Simulation summary

YInSe2 (R3m) / r2SCAN and r2SCAN+rVV10 / highest polar longitudinal frequency 232 cm-1
CaNiSi2 (Cmcm) / r2SCAN (remark: without LO-TO splitting) / highest zone-center phonon 428 cm⁻¹
LaCuW2O8 (P-1) / r2SCAN / isochoric specific heat at 298 K 0.327 J/(g K)
MgFeGe2O6 (C2/c), at 600 K / r2SCAN+U / median free path (heat carriers) 31 nm / median speed (heat carriers) 3.5 km/s / median lifetime (heat carriers) 7.4 ps
half-Heusler LiMgBi, at 300 K / r2SCAN+rVV10 / lattice thermal conductivity 7.4 W/(m K) / isotopically pure lattice thermal conductivity 7.5 W/(m K) / lattice thermal conductivity in 100 nm grains 3.5 W/(m K) / lattice thermal diffusivity 4.9 mm²/s / isochoric heat capacity 1.50 MJ/(m³ K) / heat capacity weighted anharmonic linewidth percent of frequency 2.1; vs expt.: thermal conductivity = 5.2 W/(m K) (single crystal, 300 K, thermal transport on a homemade instrument)
Mg5CrS6 (C2/m) / r2SCAN and PBEsol+U (remark: has imaginary modes) / electronic permittivity 6.27 / refractive index 2.50 / birefringence 0.016 / reflectance below the gap 0.184 / electronic polarisability 31.9 Å³ per formula unit / highest polar longitudinal frequency 393 cm-1
WO2(SeO3) (Cc), conduction electrons / HSE06+SOC / Seebeck coefficient at 900 K (doping 1e+18 per cm³) -812 μV/K / Seebeck coefficient at 900 K (doping 1e+19 per cm³) -614 μV/K / Seebeck coefficient at 900 K (doping 1e+20 per cm³) -415 μV/K / Seebeck coefficient at 900 K (doping 1e+21 per cm³) -212 μV/K
CuAuS (Cmcm) / r2SCAN / static dielectric constant 12.7
CuRhO2 (P63/mmc) / r2SCAN / rms displacement at 298 K (Cu, c) 0.063 Å / rms displacement at 298 K (Cu, perpendicular to c) 0.122 Å / rms displacement at 298 K (Rh, c) 0.060 Å / rms displacement at 298 K (Rh, perpendicular to c) 0.055 Å / rms displacement at 298 K (O, c) 0.067 Å / rms displacement at 298 K (O, perpendicular to c) 0.073 Å
LaRhSi3 (I4mm) / r2SCAN / phonon-limited resistivity at 300 K 30.0 μΩ cm
MnGe(BO3)2 (R-3) / r2SCAN+U / volume 9.2 Å³ per atom
PdSnS (Pca21) / r2SCAN / vibrational free energy (50 K) 34 meV/atom / vibrational free energy (100 K) 30 meV/atom / vibrational free energy (200 K) 13 meV/atom / vibrational free energy (298 K) -15 meV/atom / vibrational free energy (600 K) -142 meV/atom / vibrational free energy (1000 K) -371 meV/atom
Nb2Ir2InSb (I-42d) / HSE06+SOC / undoped carriers of each sign (600 K) 2.8e+15 per cm³ / undoped carriers of each sign (900 K) 1.8e+17 per cm³
Lu2O2(O2) (C2/m), conduction electrons / r2SCAN+SOC / Seebeck coefficient at 900 K (doping 1e+18 per cm³) -833 μV/K / Seebeck coefficient at 900 K (doping 1e+19 per cm³) -635 μV/K / Seebeck coefficient at 900 K (doping 1e+20 per cm³) -436 μV/K / Seebeck coefficient at 900 K (doping 1e+21 per cm³) -238 μV/K
Y4O4S3 (Amm2), at 600 K / r2SCAN / lattice thermal conductivity 3.6 W/(m K) / isotopically pure lattice thermal conductivity 3.6 W/(m K) / lattice thermal conductivity in 100 nm grains 2.9 W/(m K) / lattice thermal diffusivity 1.5 mm²/s / isochoric heat capacity 2.34 MJ/(m³ K) / heat capacity weighted anharmonic linewidth percent of frequency 3.3
AgVF6 (C2/m), p-type carriers / r2SCAN+SOC (remark: The undoped crystal's own electrons and holes change the coefficient by 10 μV/K or more up to 10¹⁹ per cm³ at 900 K, and the second set's often at heavier doping and lower temperature too. Those values hang on the gap, and on giving electrons and holes the same relaxation time. r2SCAN usually makes a gap too narrow. HSE06 gives these bands a gap of 2.10 eV) / Seebeck coefficient at 900 K (doping 1e+18 per cm³) 544 μV/K / Seebeck coefficient at 900 K (doping 1e+19 per cm³) 592 μV/K / Seebeck coefficient at 900 K (doping 1e+20 per cm³) 449 μV/K / Seebeck coefficient at 900 K (doping 1e+21 per cm³) 254 μV/K